{"formula": "Ni2GaP", "case": "(010)-cut slab, roughly 8 angstroms thick, using the ordered phase's crystallographic axes, outermost phosphorus atoms replaced by antimony", "xc": "PBEsol", "work function [eV]": 4.60}
{"formula": "Cr2Ag2SbS6", "sg": "C2/m", "xc": "TASK", "largest spin moment on one atom [μB]": 3.211}
{"formula": "Fe4Pt3CuNi", "sg": "Cm", "xc": "PET-OMat-S (machine-learned potential)", "bulk modulus [GPa]": 154}
{"formula": "double perovskite La2FeCoO6", "sg": "R-3", "xc": "MS1", "calculated band gap [eV]": 1.20}
{"formula": "Ga2Se2Te", "sg": "I41md", "case": "Cl replacing Se (Cl(Se)), substituted fraction x = 1/12", "xc": "r²SCAN", "substitution energy [eV]": 0.96}
{"formula": "ordered In0.5Ga0.5As0.5Sb0.5", "sg": "Pmm2", "case": "neutral In-on-As antisite (In(As)) (site 3 of 3), 24-atom supercell", "xc": "r²SCAN", "mean outward shift of the defect site's first shell of neighbours [Å]": 0.117, "largest shift of a host atom [Å]": 0.159}
{"formula": "V2AlN", "sg": "R-3m", "xc": "PBEsol", "calculated band gap [eV]": 0.00}
{"formula": "V6MnCo", "sg": "P4/mmm", "case": "Ni replacing Co (Ni(Co)), substituted fraction x = 1/4", "xc": "PBEsol", "substitution energy [eV]": 0.38}
{"formula": "Cd2HgSe3", "sg": "I-4m2", "xc": "mBJ", "calculated widest gap near the Fermi level [eV]": 1.185, "calculated gap between filled and empty levels [eV]": 1.185}
{"formula": "NiCuAl", "sg": "Cmcm", "case": "(001) facet, slab thickness = 3.8 Å", "xc": "PBEsol", "surface energy [J/m²]": 2.09}
{"formula": "ilmenite-type ZnSnO3", "sg": "R-3", "case": "(0001) facet, slab thickness = 14.0 Å", "xc": "HSE06@PBE", "calculated smallest direct gap [eV]": 3.639, "observed": "bulk ZnSnO3 (R-3): optical gap = 3.7 eV (at an unstated temperature, by optical absorption)"}
{"formula": "ordered Ga0.875Al0.125P", "sg": "Pm", "case": "neutral P vacancy (V(P)) (site 3 of 6), pure-element reservoirs, 32-atom supercell", "xc": "PBEsol", "defect formation energy [eV]": 3.52}
{"formula": "InGa2Te3", "case": "neutral Ga-on-Te antisite (site 6 of 6) in a sheet, 36-atom cell, from the pure elements", "xc": "PBEsol", "defect formation energy [eV]": 2.70}
{"formula": "ScRhZn4", "sg": "F-43m", "case": "neutral interstitial B atom (B(i)), 24-atom supercell", "xc": "r²SCAN", "largest shift of a host atom [Å]": 0.534}
{"formula": "orthorhombic HgO", "case": "Bi replacing Hg (Bi(Hg)), 12.5% Bi doping", "xc": "r2SCAN+D3(BJ)", "lattice constant a [Å]": 7.002, "lattice constant b [Å]": 5.175, "lattice constant c [Å]": 3.519, "change in volume per atom [%]": -2.014}
{"formula": "MgYPd", "sg": "P-62m", "case": "(10-10) facet, slab thickness = 6.4 Å", "xc": "r2SCAN+D3(BJ)-ATM", "work function [eV]": 3.14}